r2SCAN meta-GGA run on Sc8P2As2Bi3Sb (C2/m) finished: energy of mixing from Sc4PAsBi2 and Sc4PAsSb2 in the Imma structure = -5.812 meV/atom
HLE16 run on BiKSe2(11-20) surface (R3m), 8.4 Å thick film finished: ionization energy = 5.55 eV
r2SCAN meta-GGA run on AgZrHfMg(110) surface (P4mm), 4.5 Å thick film finished: work function = 3.60 eV
DFT (PBEsol) run on Ti8Al (I4/mmm), (001) surface, 5.9 Å film finished: surface energy = 1.91 J/m2
rVV10 run on H4MnPO5F (P-1) finished: largest spin moment on one atom = 4.363 μB
r2SCAN meta-GGA run on Al6NiCo5(100) surface (P2/m), 6.0 Å thick film finished: mean distance to the nearest neighbour = 2.415 Å, distance between the film's outermost nuclei = 4.280 Å, shortest distance between two atoms = 2.373 Å
HSE06 hybrid DFT run on Au3In4Sb2 (P3m1) finished: density of states within about 0.4 eV of the Fermi level = 0.293 states/eV per atom
DFT (PBEsol) run on CrCu8 (I4/mmm), (001) surface, 7.3 Å film finished: net moment = 0.45 μB/atom
MACE-MPA-0 (machine-learned potential) run on Mn3Ni (Fmmm), Co substituting for Ni, 1 in 8 finished: substitution energy = 0.01 eV
DFT (PBEsol) run on AlPdPt6 (P4/mmm), neutral Pt antisite on the Al site (PtAl), 32 atoms per supercell finished: density of states within about 0.4 eV of the Fermi level = 1.037 states/eV per atom
DFT-LDA run on FGT (P63/mmc), sheet, 2 monolayers finished: net moment = 0.99 μB/atom
EAM (force field) run on CoPd2Ni5 (Immm) finished: lowest optical phonon at the zone centre (negative if imaginary) = 69.83 cm⁻¹
rev-vdW-DF2 run on RuSb(010) surface (Pnma), 9.5 Å thick film (remark: doubtful: it includes the strain energy of another functional's geometry) finished: surface energy = 1.74 J/m2
r2SCAN meta-GGA run on BiPbK (P63mc) finished: energy of formation = -0.37 eV/atom
PET-MAD-S 1.6 (machine-learned potential) run on Zn6Se4TeS (C222) finished: transverse speed of sound in a polycrystal = 2.383 km/s, elastic Debye temperature = 277.9 K
HSE06 hybrid DFT run on WMn3O6 (R3), substitutional Ag impurity at the Mn site (AgMn) (site 2 of 3), on 1 of 12 sublattice sites finished: calculated gap between filled and empty levels = 2.167 eV, net spin moment of the cell = 16 μB, largest spin moment on one atom = 4.545 μB
HISS run on rubidium hexatitanate (C2/m) finished: calculated widest gap near the Fermi level = 5.173 eV, calculated gap between filled and empty levels = 5.173 eV
r²SCAN+D3(BJ) run on NbTe2 (P63/mmc) finished: volume = 26.5 Å³/atom; vs experiment: NbTe2 (C2/m): volume = 26.20 Å³/atom (diffraction)
r2SCAN meta-GGA run on CoCrP2 (Pmc21), (110) surface, 8.2 Å film finished: work function = 5.26 eV
DFT (PBEsol) run on Pb4Sn2S3Se3 (Cm) finished: energy of formation = -0.51 eV/atom
HSE12s run on SmMoO4 (I41/amd) finished: net moment = 1.00 μB/atom
PBEsol+U run on uranyl fluoride, substitutional S impurity at the F site (SF) in a sheet, on 1 of 14 sublattice sites finished: calculated widest gap near the Fermi level = 2.611 eV, calculated gap between filled and empty levels = 0.637 eV
r2SCAN meta-GGA run on WUB4 (Cmmm), neutral U vacancy (VU), 24 atoms per supercell finished: density of states within about 0.4 eV of the Fermi level = 0.415 states/eV per atom, spin polarisation near the Fermi level = 36.69 %, largest spin moment on one atom = 1.599 μB
MACE-MPA-0 (machine-learned potential) run on AuSrSbTe3(010) surface (P21/m), 6.6 Å thick film finished: surface energy = 0.33 J/m2
r2SCAN meta-GGA run on Cr3Ca2O8 (C2/m) finished: density of states within about 0.4 eV of the Fermi level = 0.358 states/eV per atom, spin polarisation near the Fermi level = 100 %, largest spin moment on one atom = 2.228 μB
rVV10 run on AlGaSe3 (Cmc21) finished: bulk modulus = 38 GPa
r2SCAN meta-GGA run on TiCo8 (I4/mmm), (100) surface, 11.2 Å film (remark: doubtful) finished: surface energy = 2.80 J/m2
PET-OMAD-S+D3(BJ) (machine-learned potential) run on ordered Al1.5Ga0.5Te5 (P1) finished: volume = 28.5 Å³/atom
DFT (PBEsol) run on L21 AlFeCo2, substitutional Cu impurity at the Fe site (CuFe), on 1 of 8 sublattice sites finished: substitution energy = 0.86 eV
HISS run on AlFeMnMoV(11-20) surface (R3m), 4.1 Å thick film finished: work function = 4.61 eV
DFT (PBEsol) run on Ba4PI5 (C2/m) finished: volume = 46.0 Å³/atom
DFT (PBEsol) run on ZnBa2As2 (C2/c) finished: lattice constant a = 9.423 Å, lattice constant b = 13.35 Å, lattice constant c = 6.502 Å